1. Li2S5O16 [C2/c]: DFT-HSE06 computed band gap 6.92 eV
2. monoclinic thallium samarium erbium selenide Tl₃Sm₂ErSe₆ [C2/m, #12]: r2SCAN+rVV10 (remark: 4f levels left out) computed band gap 1.38 eV
3. NiPd6Au2 [Fmmm]: DFT-HSE06 computed band gap 0.00 eV
4. InGa$_{3}$Al [C2/m]: DFT-r2SCAN computed band gap 0.00 eV
5. LaOS [Cmce]: GW (G0W0 from r2SCAN) computed band gap 3.06 eV [experiment: optical gap = 2.56 eV (the onset of absorption within the sulphur pairs, at an unstated temperature, by diffuse reflectance, on a powder)]
6. Tl6SBr4 [P4/mnc]: r2SCAN+rVV10 computed band gap 1.81 eV
7. Li$_{2}$Cr(CO$_{3}$)(PO$_{4}$) [P2$_{1}$]: DFT-HSE06 computed band gap 5.19 eV
8. In$_{2}$Nb$_{3}$Cl$_{9}$ [C2/m]: DFT-HSE06 computed band gap 1.41 eV
9. Sr$_{6}$Ag$_{2}$O [P2$_{1}$/c]: DFT-r2SCAN computed band gap 0.00 eV
10. BiCrO$_{4}$ [P2$_{1}$/c]: DFT-HSE06 computed band gap 2.10 eV
11. RbNaUBr$_{6}$ [P$\bar{3}$1c]: DFT-HSE06 computed band gap 3.16 eV
12. Na$_{2}$In(CO$_{3}$)(PO$_{4}$) [P2$_{1}$/m]: DFT-HSE06 computed band gap 4.91 eV
13. Rb4Ac3BiS8 [R-3m]: DFT-HSE06 computed band gap 3.47 eV
14. C$_{18}$H$_{8}$N$_{4}$O$_{2}$ [C2/m]: r2SCAN+rVV10 computed band gap 1.67 eV
15. CdP$_{15}$ [P$\bar{1}$]: r2SCAN+rVV10 computed band gap 0.00 eV
16. AlAsBr$_{6}$ [C2/m]: r2SCAN+rVV10 computed band gap 2.78 eV
17. KLiY2O4 [Cmcm]: DFT-HSE06 computed band gap 5.18 eV
18. InAlTe$_{3}$ [P2$_{1}$/c]: DFT-HSE06 computed band gap 1.31 eV
19. Li2AgPS4 [Pmn21]: DFT-HSE06 computed band gap 3.66 eV
20. K$_{2}$HfSb$_{2}$O$_{6}$ [P$\bar{3}$m1]: DFT-HSE06 computed band gap 3.97 eV
21. YRh$_{4}$Si$_{2}$ [Pnma]: DFT-r2SCAN computed band gap 0.00 eV
22. Bi2MgPdO6 [P21/c]: DFT-r2SCAN computed band gap 1.24 eV
23. C$_{15}$H$_{16}$N$_{2}$O$_{3}$S [P$\bar{1}$]: DFT-HSE06 computed band gap 3.73 eV
24. Tl$_{2}$CaThTe$_{4}$ [P2/m]: DFT-HSE06 computed band gap 1.07 eV
25. CrW2TeO12 [P1]: DFT-HSE06 computed band gap 3.09 eV
26. MnPd$_{4}$Te [C2/m]: DFT-r2SCAN computed band gap 0.00 eV
27. C$_{10}$H$_{8}$I$_{2}$N$_{2}$Zn [C2/c]: r2SCAN+rVV10 computed band gap 2.61 eV
28. UCmO$_{4}$ [R$\bar{3}$m]: DFT-HSE06 computed band gap 2.71 eV
29. Cs$_{5}$O$_{2}$ [C2/c]: DFT-HSE06 computed band gap 0.00 eV
30. Na$_{3}$MoN$_{3}$ [Cc]: DFT-HSE06 computed band gap 2.52 eV
31. BaCuF5 [Imma]: DFT-HSE06 computed band gap 3.48 eV
32. TiOBr [Pmmn]: DFT-HSE06 computed band gap 2.20 eV [experiment: band gap = 2.0 eV (single crystal, transmittance edge)]